Within DFT-PBEsol, Ge7 Si5 in Cm is found to have a volume of 21.7 Å³/atom.

Within DFT-PBE, As2 In5 P3 in I-4m2 (-1% uniaxial strain along [100]) is found to have a lattice constant c of 30.36 Å, a density of 4.922 g/cm³, a mean distance to the nearest neighbour of 2.602 Å, a shortest distance from P to its first shell of neighbours of 2.587 Å, a longest distance from P to its first shell of neighbours of 2.596 Å and a mean transverse strain of 0.272 %.

Within DFT-PBE, KCu2NbSe4 in Ama2 (-2.4% biaxial strain in the (001) plane, other dimensions held) is found to have a mean distance to the nearest neighbour of 2.557 Å, a shortest distance from Nb to its first shell of neighbours of 2.419 Å and a longest distance from Nb to its first shell of neighbours of 2.472 Å.

Within DFT-r2SCAN, O8 Ru3 W1 in Pmmm (+1% biaxial strain in the (001) plane) is found to have a density of states within about 0.4 eV of the Fermi level of 0.675 states/eV per atom, an energy relative to the unstrained cell of 4.059 meV/atom and a mean in-plane stress, positive in tension of 6.305 GPa.

Within DFT-r2SCAN, Ag2In in P63/mmc is found to have a volume of 19.1 Å³/atom.

Within DFT (LDA), Fe2 Ni1 Pt1 in P3m1 (remark: doubtful: it includes the strain energy of another functional's geometry) is found to have an energy of formation of 0.09 eV/atom.

Within DFT-PBE, Co1 Te2 Zn1 in P3m1 (+1.5% biaxial strain in the (11-20) plane, other dimensions held) is found to have a density of states within about 0.2 eV of the Fermi level of 0.591 states/eV per atom, a mean Fermi velocity of 2.741 10⁵ m/s, a spin polarisation near the Fermi level of -27.23 %, a largest spin moment on one atom of 1.780 μB, an energy relative to the unstrained cell of 3.663 meV/atom and a mean in-plane stress, positive in tension of 1.470 GPa.

Within RPBE, O4 Zn3 in Fd-3m (+2.4% biaxial strain in the (111) plane) is found to have a density of states within about 0.4 eV of the Fermi level of 0.886 states/eV per atom, an energy relative to the unstrained cell of 8.416 meV/atom and a mean in-plane stress, positive in tension of 4.604 GPa.

Within DFT-PBEsol, Nb3Sb in Pm-3n (+1.6% uniaxial strain along [001]) is found to have a volume of 18.1 Å³/atom. Experimentally, unstrained Nb3Sb (Pm-3n) has a volume of 18.24 Å³/atom (diffraction).

Within DFT-PBEsol, Fe1 Mn1 in Pm-3m (+3% uniaxial strain along [111]) is found to have a volume of 10.8 Å³/atom.

Within DFT-PBEsol, SnSi2 in I-4m2 (-1.6% biaxial strain in the (110) plane) is found to have a volume of 24.0 Å³/atom.

Fe2 In1 in Cmmm was studied in revPBE (remark: not the ground state), where its net moment equals 0.00 μB/atom.

As3 Ga4 P1 in P-43m was studied in SevenNet-0 (machine-learned potential), where its volume equals 22.9 Å³/atom.

zinc-blende SiGe was studied in DFT-PBEsol, where its density equals 3.933 g/cm³, its mean distance to the nearest neighbour equals 2.399 Å, its lattice constant a equals 5.540 Å and its mean distance from the Si site to its 4 nearest neighbours equals 2.399 Å.

cubic strontium hafnate was studied in DFT-PBE, where its shear modulus (Hill average) equals 102.3 GPa, its Young's modulus (Hill average) equals 253.1 GPa, its elastic constant C11 equals 330.3 GPa, its elastic constant C12 equals 75.97 GPa and its elastic constant C44 equals 88.35 GPa. Measurements on SrHfO3 (orthorhombic perovskite, Pnma) find a shear modulus of 87.9 GPa (ceramic, 298 K, 91% dense, ultrasonic pulse-echo) and a Young's modulus of 220 GPa (ceramic, 298 K, 91% dense, ultrasonic pulse-echo).

Within GW (G0W0 from LDA), Mo2 S2 Se1 Te1 in P3m1 (+1.5% biaxial strain in the (0001) plane) (remark: doubtful) is found to have a calculated smallest direct gap of 1.488 eV.

Li2 Nb1 O6 Ta1 in R3 (-1.6% uniaxial strain along [0001]) was studied in DFT-PBE, where its volume equals 10.8 Å³/atom.

Nb3 W4 in Cm was studied in PET-OMat-S (machine-learned potential), where its energy of formation equals -0.03 eV/atom.

Cs2 Cu1 F6 Sb1 in P4/mmm (at 10 GPa) was studied in PBE0, where its calculated band gap equals 0.65 eV.

HfZrO4 in P-4m2 was studied in WC (remark: doubtful), where its hole mass (harmonic mean over directions) equals 1.595 m_e.

RuAg in Cmmm (at 6 GPa) was studied in DFT-PBEsol, where its density of states within about 0.2 eV of the Fermi level equals 1.306 states/eV per atom, its mean Fermi velocity equals 3.709 10⁵ m/s, its spin polarisation near the Fermi level equals 2.19 % and its largest spin moment on one atom equals 0.391 μB.

Within DFT-PBEsol, Pt in Fm-3m is found to have a bulk modulus of 285 GPa. Measurements on it find a bulk modulus of 277 GPa (equation of state from compression to 100 GPa).

Within DFT-PBE, InAuN2 in R-3m is found to have a density of states within about 0.2 eV of the Fermi level of 0.577 states/eV per atom and a mean Fermi velocity of 5.020 10⁵ m/s.

Within DFT-PBE, Sb1 Sn1 V6 in Pm-3 (+1% biaxial strain in the (110) plane) is found to have a volume of 15.3 Å³/atom.

Within optB86b-vdW, Co1 Fe1 Ni2 in Pmm2 (-1% uniaxial strain along [001]) is found to have a net moment of 1.34 μB/atom.

Within PET-OMat-S (machine-learned potential), beta-FeB in Pnma (+1.6% biaxial strain in the (001) plane) is found to have a volume of 8.1 Å³/atom. Experiment gives unstrained FeB (Pnma) a volume of 8.23 Å³/atom (300 K, diffraction).

Within DFT-r2SCAN, Ba2 Ge1 O6 Pb1 in P4/mmm is found to have an energy of formation of -2.15 eV/atom.

Co3 Fe4 Mn1 in Pm was studied in MEAM (force field), where its bulk modulus equals 173 GPa.

8H-zinc sulphide was studied in DFT-PBEsol, where its hole mass (harmonic mean over directions) equals 0.388 m_e. As measured, ZnS (phase not stated) has a hole mass of 0.57 m_e (weighted average).

Within rev-vdW-DF2, Ge1 S4 Sb2 in R-3m is found to have a density of 4.703 g/cm³, a mean distance to the nearest neighbour of 2.547 Å, a lattice constant a of 3.481 Å, a lattice constant c of 44.86 Å and a shortest distance from Ge to another atom of 2.443 Å.

Within AM05, rock-salt hafnium monocarbide in Fm-3m (+0.5% uniaxial strain along [001]) (remark: doubtful: the differences between the cells may be largely numerical noise or rounding; without LO-TO splitting) is found to have a top optical phonon of 465 cm-1.

zinc silicon nitride in R-3m was studied in PBE+D3, where its elastic constant C13 equals 91.87 GPa, its elastic constant C33 equals 482.8 GPa, its elastic constant C44 equals 60.50 GPa, its Poisson's ratio (Hill average) equals 0.283, its longitudinal speed of sound in a polycrystal equals 8.301 km/s and its transverse speed of sound in a polycrystal equals 4.568 km/s.